Computed values

ordered CdSe0.25S0.75 (Cm, No. 8)
functional: PBEsol
vt (polycrystal): 1.803 km/s
θD from elastic constants: 205.3 K

ordered InP0.75As0.25 (I-42m, No. 121)
functional: PBEsol
vt (polycrystal): 2.485 km/s
θD from elastic constants: 278.3 K

Na4IF3 (Pm-3m, No. 221)
functional: PBEsol
vt (polycrystal): 2.329 km/s
θD from elastic constants: 284.8 K

ordered Sn0.25Si0.75 (P-4m2, No. 115), +0.75% equibiaxial strain in (001)
functional: PBEsol
vt (polycrystal): 3.596 km/s
θD from elastic constants: 415.0 K

ordered Mo0.5W0.5Si2 (Cmmm, No. 65)
functional: r2SCAN
vt (polycrystal): 4.998 km/s
θD from elastic constants: 688.7 K

ordered Na0.75Li0.25Br (Pm-3m, No. 221)
functional: PBE
vt (polycrystal): 1.962 km/s
θD from elastic constants: 218.9 K

ordered AlP0.5As0.5 (P3m1, No. 156), +1.2% equibiaxial strain in (0001)
functional: PBEsol
vt (polycrystal): 3.683 km/s
θD from elastic constants: 435.1 K

HfGe3O8 (Immm, No. 71)
functional: PBEsol
vt (polycrystal): 3.993 km/s
θD from elastic constants: 610.4 K

Ca4Se3S (Pm-3m)
functional: PET-OMAD-S (machine-learned potential)
vt (polycrystal): 3.075 km/s
θD from elastic constants: 349.0 K

K3LiBr4 (Pm-3m)
functional: PBEsol
vt (polycrystal): 1.784 km/s
θD from elastic constants: 186.4 K

cubic ZnSe, ε_[111] = -2%, uniaxial
functional: PBEsol
vt (polycrystal): 2.299 km/s
θD from elastic constants: 273.1 K
measured: unstrained ZnSe (F-43m): transverse speed of sound 2.46 km/s, Debye temperature 273 K

YLu2B6 (R-3m)
functional: PET-OMAD-S (machine-learned potential)
vt (polycrystal): 4.263 km/s
θD from elastic constants: 627.4 K

K4H3I (Pm-3m)
functional: LDA
vt (polycrystal): 2.148 km/s
θD from elastic constants: 229.5 K

K4IF3 (Pm-3m, No. 221)
functional: PBE
vt (polycrystal): 2.031 km/s
θD from elastic constants: 217.0 K

K4TeSe (P4/mmm)
functional: PBEsol
vt (polycrystal): 1.760 km/s
θD from elastic constants: 170.3 K

zinc-blende GaAs (F-43m), +1.5% biaxial strain in the (001) plane
functional: PBEsol
vt (polycrystal): 2.844 km/s
θD from elastic constants: 329.6 K
measured: unstrained GaAs (F-43m): transverse speed of sound 3.35 km/s (single crystal, 300 K, piezoelectrically active shear mode); unstrained GaAs (cubic, F-43m): Debye temperature 344 K

HfSiC2 (P3m1, No. 156), -1.6% equibiaxial strain in (0001)
functional: PBEsol
vt (polycrystal): 2.716 km/s
θD from elastic constants: 388.9 K

InGaN2 (P3m1), -3% biaxial strain in the (0001) plane
functional: PBEsol
vt (polycrystal): 3.228 km/s
θD from elastic constants: 460.6 K

TaMo2 (I4/mmm)
functional: PBEsol
vt (polycrystal): 3.008 km/s
θD from elastic constants: 397.1 K

Sr4SeO3 (Pm-3m)
functional: PBEsol
vt (polycrystal): 3.108 km/s
θD from elastic constants: 372.0 K

ordered Zr0.25Ti0.75O2 (C222, No. 21)
functional: PBEsol
vt (polycrystal): 3.431 km/s
θD from elastic constants: 502.9 K

HfNbC2 (P4/mmm, No. 123)
functional: PBEsol
vt (polycrystal): 4.418 km/s
θD from elastic constants: 643.0 K

In2AsN (P-4m2, No. 115)
functional: PET-OMAD-S (machine-learned potential)
vt (polycrystal): 2.303 km/s
θD from elastic constants: 277.4 K

Ba3Al3SiGe2H3 (R3, No. 146)
functional: PET-OMAD-S (machine-learned potential)
vt (polycrystal): 2.833 km/s
θD from elastic constants: 339.4 K

α-GeTe (R3m), +1.6% biaxial strain in the (0001) plane
functional: PBEsol
vt (polycrystal): 1.922 km/s
θD from elastic constants: 213.0 K
measured: unstrained GeTe (R3m): transverse speed of sound 1.74 km/s (polycrystal, 300 K, resonant ultrasound), Debye temperature 166 K (calorimetric, from liquid-helium-range heat capacity)

Na4HF3 (Pm-3m)
functional: PET-OMAD-S (machine-learned potential)
vt (polycrystal): 3.496 km/s
θD from elastic constants: 491.4 K

Sr3SnTe4 (Pm-3m, No. 221)
functional: PBEsol
vt (polycrystal): 1.990 km/s
θD from elastic constants: 201.2 K

GaBP2 (R3m, No. 160)
functional: PBE+D3(BJ)
vt (polycrystal): 4.627 km/s
θD from elastic constants: 608.4 K

CuAu-ordered Al0.5Ga0.5As (P-4m2, No. 115)
functional: PBEsol
vt (polycrystal): 3.029 km/s
θD from elastic constants: 353.1 K

CuAu-ordered InGaP2 (P-4m2)
functional: PBEsol
vt (polycrystal): 2.991 km/s
θD from elastic constants: 350.4 K

TaTiAl6 (Cmmm)
functional: LDA
vt (polycrystal): 4.475 km/s
θD from elastic constants: 592.4 K

Cu3In2GaO6 (C2/m, No. 12)
functional: PBEsol
vt (polycrystal): 2.629 km/s
θD from elastic constants: 377.7 K